## Mg6Zr4As5Se5 (P-3m1)
r²SCAN+rVV10 results
density: 5.21 g/cc
cohesive energy (E_coh): 4.51 eV per atom
density of states at the Fermi energy: 0.291 per eV per atom

## LuBi2O4I (P4/mmm)
optB86b-vdW results
atomic volume: 18.1 Å^3/atom
observed: volume 17.89 Å³/atom (diffraction)

## CsNaO (P63mc)
GGA-PBE results
density: 3.69 g/cc
formation energy with respect to competing phases: 93 meV/atom
cohesive energy (E_coh): 2.64 eV per atom

## Zr2Te3Cl4 (Cm), species: H2O
r²SCAN+D4 results
energy liberated on incorporation of H2O: 1.65 eV per molecule
H2O uptake by weight in the first reaction step: 2.0 %

## CsLiPtSe3 (P21/m), gap: HSE06, wavelength: 589, thickness: 500
PBE with spin-orbit coupling, by independent particles and with the shift to HSE06's gap, where absorption reaches 1 per μm results
remark: by direct transitions alone, 0.31 eV above the indirect gap
photon energy at which the absorption coefficient reaches 1 μm⁻¹ with spin-orbit coupling: 1.55 eV

## Mn2(CN2)S (P-6m2)
r2SCAN meta-GGA results
maximum altermagnetic spin splitting: 0.29 eV
average altermagnetic spin splitting: 0.068 eV
energy of the lowest non-altermagnetic order relative to the lowest altermagnetic order: 36.7 meV per magnetic atom

## Cs2Be3S4 (Ibam)
HSE06 hybrid DFT results
ΔH_f: -1.21 eV per atom

## PbBi2Se4 (R-3m)
r²SCAN+rVV10 results
density: 7.70 g/cc
formation energy with respect to competing phases: 1 meV/atom
cohesive energy (E_coh): 3.22 eV per atom

## H6Si2O (P21)
r²SCAN+D3 results
theoretical electronic band gap: 5.53 eV

## LiSn2P2 (P-3m1)
r2SCAN meta-GGA results
ΔH_f: -0.20 eV per atom

## HfFe2Be3 (P6/mmm)
r2SCAN meta-GGA results
ΔH_f: -0.11 eV per atom

## LaLuN2 (R-3m)
r2SCAN meta-GGA results
magnetic moment per atom: 0.00 μ_B/atom